DFT results

| Compound | Space group | System | Theory | Result | expt. |
|---|---|---|---|---|---|
| Cr3NbN4 | P4/mmm | on the lattice of Ti3NbN4 | r²SCAN+rVV10 | magnetic moment 1.05 μB per atom | - |
| Ru2PbCaO6 | P4/mmm, #123 | - | MACE-MPA-0 (machine-learned potential) | bulk modulus 170 GPa | - |
| Hg6PbSe7 | R3m, #160 | - | GGA-PBE | volume 32.1 Å³ per atom | - |
| V3Ti5Li4O16 | Cm, #8 | - | PBE+U | magnetic moment 0.25 μB per atom | - |
| chalcopyrite magnesium silicon diphosphide | I-42d, #122 | - | DFT-LDA | theoretical smallest direct gap 1.304 eV | band gap = 2.34 eV (chalcopyrite, UV-vis-NIR transmittance) |
| RhRu5 | P-6m2, #187 | - | GGA-PBEsol | density 12.62 g/cm³; mean distance to the nearest neighbour 2.618 Å; lattice constant a 2.692 Å; lattice constant c 12.76 Å; mean distance from the Rh site to its 12 nearest neighbours 2.679 Å | - |
| Mo3WTaAs5 | P3m1, #156 | - | GGA-PBEsol | density 10.59 g/cm³; mean distance to the nearest neighbour 2.546 Å; lattice constant a 3.327 Å; lattice constant c 16.80 Å; mean distance from the As site to its 6 nearest neighbours 2.552 Å | - |
| ZnCd2MgS4 | P3m1, #156 | ordered P3m1 structure with 30% unlike-atom pairs | MACE-MPA-0 (machine-learned potential) | volume 24.0 Å³ per atom | - |
| BiFeZr2Te2 | P-4m2, #115 | under biaxial strain of +3% in the (001) plane, other dimensions fixed | GGA-PBEsol | mean distance to the nearest neighbour 2.969 Å; shortest distance from Te to its first shell of neighbours 3.025 Å; longest distance from Te to its first shell of neighbours 3.158 Å | - |
| WHfN2 | P-6m2, #187 | - | SevenNet-0 (machine-learned potential) | elastic constant C44 52.27 GPa; Poisson's ratio (Hill average) 0.382; longitudinal speed of sound in a polycrystal 4.945 km/s; transverse speed of sound in a polycrystal 2.161 km/s; elastic Debye temperature 333.5 K | - |
| Fe13Si3 | Pm-3m, #221 | - | GGA-PBE | magnetic moment 1.42 μB per atom | - |
| InKNa2F6 | Fm-3m, #225 | - | DFT-LDA | theoretical band gap 4.38 eV | - |